Simulation summary

According to DFT (r2SCAN), the lutetium titanium silicide LuTi2Si (Cmcm, No. 63) has a cell volume per atom of 18.9 Å³ per atom. According to DFT (r2SCAN), SrGa4O7 (C2/c) has a cell volume per atom of 14.2 Å³ per atom. Experimentally, it has a volume of 14.11 Å³/atom (diffraction). According to r2SCAN+rVV10, the palladium gold hydride Pd3AuH2 (Cmmm, No. 65) has a cell volume per atom of 11.1 Å³ per atom. At the DFT (r2SCAN) level, HoAsO4 (I4_1/amd, No. 141) shows a cell volume per atom of 12.9 Å³ per atom. At the r2SCAN+rVV10 level, NaHf3Pd5 intermetallic (I4mm, No. 107) shows a cell volume per atom of 18.3 Å³ per atom. At the r2SCAN+rVV10 level, rammelsbergite (NiAs2) (Pnnm) shows a cell volume per atom of 16.1 Å³ per atom. Experimentally, it has a volume of 16.29 Å³/atom (diffraction). At the r2SCAN+rVV10 level, GdOBr (P4/nmm) shows a cell volume per atom of 20.4 Å³ per atom. According to DFT (r2SCAN), Ba4ScRh5 (Cmmm) has a cell volume per atom of 28.0 Å³ per atom. At the r2SCAN+rVV10 level, Cs2TiS3 (Cmcm) shows a cell volume per atom of 30.6 Å³ per atom. According to DFT (r2SCAN), Ni2GeTe (P3m1, No. 156) has a cell volume per atom of 18.5 Å³ per atom. According to DFT (r2SCAN), the lithium hydride LiH (Fm-3m, No. 225) has a cell volume per atom of 8.0 Å³ per atom. In the lab, LiH (Fm-3m) shows a volume of 8.16 Å³/atom (diffraction). According to DFT-PBE, the lithium lanthanum germanide LiLaGe (P-62m, No. 189) has a cell volume per atom of 23.9 Å³ per atom.